With DFT-PBEsol, we obtain for ZrMnZn3Hg (R3m) a formation energy of -0.01 eV/atom.
With rVV10, we obtain for a 2D sheet of SnHgSe2 (2L, parallel, top-layer Se over bottom-layer Sn) a binding energy of the two layers of 0.361 J/m².
With hybrid DFT (HSE06), we obtain for CuAgAl2O4 (R-3m) (superlattice with a 1 + 1 repeat) a calculated band gap of 2.42 eV.
With vdW-DF2, we obtain for LiScS2 (P3m1) a hole mass (harmonic mean over directions) of 0.557 m_e and a median energy of the optical transitions of 4.694 eV.
With DFT-PBEsol, we obtain for Ta5Nb5Ru2 (P2/c) (superlattice with a 2 + 2 repeat) a volume of 16.8 Å³/atom.
Experiment gives Zr2Co (I4/mcm) a formation enthalpy of -79.19 kJ/mol (298 K, direct synthesis calorimetry). Calculations on Zr2Co (I4/mmm) with DFT (LDA) (remark: doubtful: it includes the strain energy of another functional's geometry) yield a formation energy of -0.16 eV/atom.
With r2SCAN+SOC, we obtain for Hf2ZnN (Cmcm) a density of states within about 0.4 eV of the Fermi level of 0.364 states/eV per atom.
With DFT (r2SCAN), we obtain for Nb2Co2SiGe (P21/m) (superlattice with a 2 + 2 repeat) a mean distance from Ge to its 9 nearest neighbours of 2.529 Å and a mean distance from Si to its 9 nearest neighbours of 2.487 Å.
With PET-OMAD-S (machine-learned potential), we obtain for Cu4Ge2Se3S3 (Pmm2) (1 + 1 superlattice) a volume of 19.5 Å³/atom.
Calculations on ZnCd5Se2Te4 (P3m1) with PET-OMat-S+D3(BJ) (machine-learned potential) yield a volume of 31.6 Å³/atom.
Calculations on LiCo2Si (Fm-3m) with DFT (LDA) yield a Poisson's ratio (Hill average) of 0.236, a longitudinal speed of sound in a polycrystal of 7.588 km/s, a transverse speed of sound in a polycrystal of 4.462 km/s and an elastic Debye temperature of 692.4 K.
With hybrid DFT (HSE06), we obtain for cobalt monosilicide (C2/m) a volume of 11.3 Å³/atom.
Calculations on SrMg3Ag2 (P6/mmm) with v2-sregTM yield a density of states within about 0.4 eV of the Fermi level of 0.535 states/eV per atom.
Calculations on HfNbPt2Ge2 (Pmn21) with DFT-PBEsol yield a density of states within about 0.4 eV of the Fermi level of 0.473 states/eV per atom.
With HSE06+D3(BJ), we obtain for ZrTiS4 (C2/m) a volume of 19.7 Å³/atom.
Calculations on Nb3Tl (Pm-3n) with DFT (r2SCAN) yield a formation energy of 0.14 eV/atom.